Computed values

Formula, Symmetry, Case, experiment, Method, Remark, Result
ordered CdS0.5Se0.5, No. 160, -, -, PET-MAD-S 1.6 (machine-learned potential), -, heat of formation -0.8 eV per atom
Sr3Fe2O5Cl2, No. 139, "Te on the Cl site (TeCl), 25% Te", -, HSE03, not the ground state, net μ_spin per cell 19 μB; largest atomic spin magnetic moment 3.790 μB
SiTe2, No. 164, "two-dimensional (2D) nanosheet, 5 layers", -, PBE+D3(BJ), -, WF 4.7 eV
(010) ordered In0.25Ga0.75As surface, No. 8, 10.2 Å film, "In0.25Ga0.75As (alloy, F-43m): band gap 1.18 eV (film, strained on GaAs, optical measurement)", GGA-PBE, -, theoretical minimum direct band gap 1.071 eV
FeCu, No. 123, -, "Fe0.5Cu0.5 (alloy, Fm-3m): ordered moment 2.35 μB (for Fe, low-temperature saturation magnetization)", GGA-PBEsol, -, "N(E) within ~0.4 eV of E_F 0.860 states/eV per atom; degree of spin polarisation around E_F -52.46 %; largest atomic spin magnetic moment 2.470 μB; Drude ħω_p (rms average over x, y and z) 6.699 eV; basal-plane Drude plasma energy ħω_p 6.786 eV; ω_p ∥ c 6.523 eV"
Sr2RuHfO6, No. 87, -, -, r²SCAN, -, largest atomic spin magnetic moment 1.450 μB
1T-SnSe2, P-3m1, -, band gap 1.23 eV (piezoreflectance and absorption), r2SCAN+rVV10, -, theoretical energy band gap 0.6 eV
galena (PbS), Fm-3m, "(001) surface, 11.8 Å film", PbS (Fm-3m): electron affinity 4.6 eV (300 K), revPBE, -, E_vac − E_CBM 3.0 eV
Al2InGa3Sb6, No. 8, "neutral Sb-on-Ga antisite (SbGa) (site 2 of 2), 36-atom cell, from the pure elements", -, MACE-MPA-0 (machine-learned potential), -, ΔE_f 1.0 eV
alpha-SnO, No. 129, "neutral O vacancy (VO), 32-atom cell, Sn-rich", -, PET-MAD-S 1.6 (machine-learned potential), doubtful: it includes the strain energy of another functional's geometry, ΔE_f 1.8 eV
(010) InGaS3 surface, No. 8, 5.7 Å film, bulk InGaS3 (P61): band gap 2.73 eV (imaging spectroscopic ellipsometry), GGA-PBEsol, -, theoretical energy band gap 1.3 eV
Zn2PI, No. 156, -, -, GGA-PBEsol, doubtful, mean clamped-ion dielectric constant 7.484
ordered Sn0.5Si0.5C, No. 186, -, -, GGA-PBE, -, unit cell dimension a 3.342 angstrom; lattice parameter c 11.05 angstrom
Ti2TaNbCo12, No. 139, -, -, SevenNet-0 (machine-learned potential), -, "VRH shear modulus G 58.63 GPa; Hill-averaged Young's modulus 159.8 GPa; highest Γ-point phonon frequency of the simulation cell 259.7 cm-1; E_mix (ref. TiTaCo6 and TiNbCo6, both P4/mmm) -0.583 meV atom⁻¹"
Ge2As2Te5, No. 164, "neutral As vacancy (VAs), 36-atom cell, from the pure elements", -, MS2, doubtful: it includes the strain energy of another functional's geometry, ΔE_f 0.7 eV
VRuO4, No. 14, -, -, LDA, -, lowest ω_opt(Γ) (< 0 if imaginary) -247.3 cm-1